PBEsol predicts that Cu3O4Sr (Cmmm) (-1.5% uniaxial strain along [010]) (remark: doubtful) has an atomic volume of 13.1 A^3/atom. PBEsol gives Sr (Im-3m) an atomic volume of 50.9 A^3/atom. Experimentally, Sr (Fm-3m) has a volume of 56.32 Å³/atom (diffraction). HISS predicts that GeNb3C3Sn (Amm2) has an atomic volume of 16.5 A^3/atom. HSE06 predicts that AgAuCdS4Si (I-4) has an atomic volume of 22.2 A^3/atom. r²SCAN+SOC predicts that CuPd2Zn (Fm-3m) (-0.8% biaxial strain in the (110) plane) has an atomic volume of 13.4 A^3/atom. rVV10 predicts that AuF2 (Cmce) (-2% uniaxial strain along [001]) has an atomic volume of 15.7 A^3/atom. HSE06 predicts that Cd2Hg2MgS6Zn (Cm) has an atomic volume of 24.2 A^3/atom. PET-MAD-S 1.6 (machine-learned potential) gives HfMg3Sc6Ti2 (Cmmm) an atomic volume of 22.7 A^3/atom.